FeCo in Cmmm, No. 65, +4.5% uniaxial strain along [100] by MEAM (force field) → volume 11.5 Å³ per atom [experimental value: unstrained FeCo (Pm-3m): volume 11.66 Å³/atom (diffraction)]
Nb7Zr in P2/m, No. 10, -1.5% biaxial strain in the (100) plane by GFN1-xTB (tight binding) (remark: doubtful: it relaxed to a cell whose proportions differ from the given one's by over 8%) → energy relative to the unstrained cell 3.357 meV/atom, mean in-plane stress, positive in tension -2.330 GPa
InGa3P4 in P3m1 by PBE → volume 22.2 Å³ per atom
SnNiO2Cl2, nanosheet by rSCAN (remark: doubtful) → ionization potential 4.75 eV
WNbS2Se2, nanosheet, +3% biaxial strain in its plane by PBEsol → mean distance to the nearest neighbour 2.469 Å, height between the outermost atoms 3.167 Å, shortest distance from S to its first shell of neighbours 2.412 Å, longest distance from S to its first shell of neighbours 2.489 Å
Al6VY in Cmcm, No. 63, Amm2 order with 100% unlike pairs by r2SCAN (remark: doubtful: it includes the strain energy of another functional's geometry) → energy relative to the I4mm order 64.89 meV/atom
CdGeCO in R3m, No. 160, on the lattice of SnGeCO by PBEsol → mean distance to the nearest neighbour 2.021 Å, mean distance from the Cd site to its 4 nearest neighbours 2.198 Å
ZrTiO4 in P-4m2 by HSE06 → calculated band gap 3.84 eV [experimental value: ZrTiO4 (alloy, Pbcn): band gap 3.65 eV (diffuse reflectance at room temperature)]
CuNi2Co in P2/m, No. 10, -1.6% uniaxial strain along [010] by EAM (force field) → energy relative to the unstrained cell 2.023 meV/atom, uniaxial stress, positive in tension -3.725 GPa
MoTaN2 in P-3m1, No. 164 by PET-OMat-S (machine-learned potential) → energy of formation -0.72 eV per atom
ZnTe, -1.5% uniaxial strain along [110] by PBE → volume 29.3 Å³ per atom [experimental value: unstrained ZnTe (F-43m): volume 28.08 Å³/atom (diffraction)]
2H-SnS2 in P-3m1 by PBE+D3(BJ)+SOC → calculated smallest direct gap 1.743 eV [experimental value: smallest direct gap 2.88 eV (optical measurement)]
NbZr2Hf2N5 in I4/mmm, No. 139, +1% biaxial strain in the (110) plane by PBE → density of states within about 0.2 eV of the Fermi level 0.315 states/eV per atom, energy relative to the unstrained cell 4.351 meV/atom, mean in-plane stress, positive in tension 6.003 GPa
Mg2STe in P3m1, +2% biaxial strain in the (11-20) plane by MACE-MPA-0+D3(BJ) (machine-learned potential) → energy relative to the unstrained cell 4.054 meV/atom, mean in-plane stress, positive in tension 1.214 GPa
WInAl5O12 in P1, No. 1, +1% biaxial strain in the (001) plane, other dimensions held by PET-OMat-S (machine-learned potential) → energy relative to the unstrained cell 2.806 meV/atom, mean in-plane stress, positive in tension 4.397 GPa
FeRuBi2O6 in Pmm2, No. 25, +0.5% biaxial strain in the (100) plane by rev-vdW-DF2 (remark: doubtful) → volume 13.4 Å³ per atom